At the PBEsol level, HfSnPbCaO₆ [Pmm2] shows a harmonic mean of the directional hole effective masses of 0.726 m_0.
According to PBE, Ag substituting for Pt in Na2Pt [Cmcm] (under +1.5% of biaxial strain in the (10-10) plane, 1 in 8) (remark: doubtful) has a lattice parameter b of 8.598 Å.
According to HSE06@PBE, the (110) surface of Sr2SeS [P4/mmm] (12.4 Å film) has a computed minimum direct band gap of 3.429 eV.
At the PBE level, the neutral Co vacancy (VCo) (11-fold site) in Ag₃Co₃Sn₂ intermetallic [R3̄m] (simulation box of 32 atoms) shows an average outward breathing displacement of the defect's nearest neighbours of -0.012 Å and a largest host-atom relaxation distance of 0.104 Å.
According to PBE, a (010) slab of Na₂PtO₂ (sodium platinum oxide) [Immm] (film 9.3 angstroms in thickness) has an ionization potential of 2.82 eV.
According to SevenNet-l3i5 (machine-learned potential), a (100) slab of γ''-Ni₃Nb (film 5.4 angstroms in thickness) has an E_surf of 1.97 J/m^2.
According to r²SCAN+rVV10, an O dopant on a N site (ON) (site 4 of 4) in In₅AlN₆ (indium aluminum nitride) [R3] (8.33% O doping) has a computed HOMO-LUMO gap of 0.000 eV.
According to r2SCAN, a Te dopant on a Sb site (TeSb) in NaSnSb (sodium tin antimonide) [P6₃mc] (1 out of 8) (remark: doubtful) has a ΔE_sub of -0.05 eV.
According to r2SCAN, a neutral O vacancy (4-fold site) in CdSnO3 [R32] (30-atom cell) has an average outward breathing displacement of the defect's nearest neighbours of -0.171 Å and a largest host-atom relaxation distance of 0.458 Å.
According to PBEsol, a Na dopant on a Li site (NaLi) in B1 LiF (1 out of 16) has a ΔE_sub of 0.99 eV.
At the PBE level, a (111) slab of diamond cubic Si (slab thickness 6.3 Å, H-passivated) shows a computed minimum direct band gap of 1.995 eV. When bulk Si (diamond, Fd-3m) is measured, the smallest direct gap is 3.4 eV (approximate).
According to optB88-vdW, a (101̄1) slab of Ta₂NbC₃ (tantalum niobium carbide) [P6̄2m] (film 5.0 angstroms in thickness) (remark: doubtful) has an electronic DOS in a window of about ±0.2 eV centered on the Fermi energy of 0.107 states/eV per atom.
At the HSEsol level, a (112̄0) slab of GaAlP₂ (gallium aluminum phosphide) [R3m] (film 5.8 angstroms in thickness) shows an electron affinity (EA) of 5.01 eV.
At the PBE level, Ge3N4 [I-43d] (remark: doubtful: it includes the strain energy of another functional's geometry) shows an enthalpy of formation of 0.08 eV per atom. Experimentally, Ge3N4 (phase not stated) has a formation enthalpy of -15.7 kcal/mol (298 K).
At the PET-OMAD-S (machine-learned potential) level, a (100) slab of Ga₃Al₂Sb₅ (gallium aluminum antimonide) [Imm2] (film 6.5 angstroms in thickness) shows an E_surf of 0.56 J/m^2.
According to RPBE, the (0001) surface of hcp Ir [P63/mmc] (20.0 Å film) has a computed E_gap of 0.00 eV. Experimentally, bulk Ir (Fm-3m) has a band gap of 0 eV (a metal, no gap).